First-principles data

Q: What does SCAN give for zinc-blende CdS (space group F-43m)?
A: The volume is 25.1 Å³/atom.
Experiment gives it a volume of 24.81 Å³/atom (diffraction).

Q: What does PBE give for GaBa2Se4 (space group P2_1/c)?
A: The volume is 31.6 Å³/atom.

Task: estimate the PBE0 result for alpha-MoMnO4 (space group C2/m).
Answer: volume 14.4 Å³/atom
As measured, it has a volume of 14.23 Å³/atom (diffraction).

Q: What does HSEsol give for natrotantite (Ta4Na2O11)?
A: The volume is 11.8 Å³/atom.
Measurements on it find a volume of 11.92 Å³/atom (293 K, diffraction).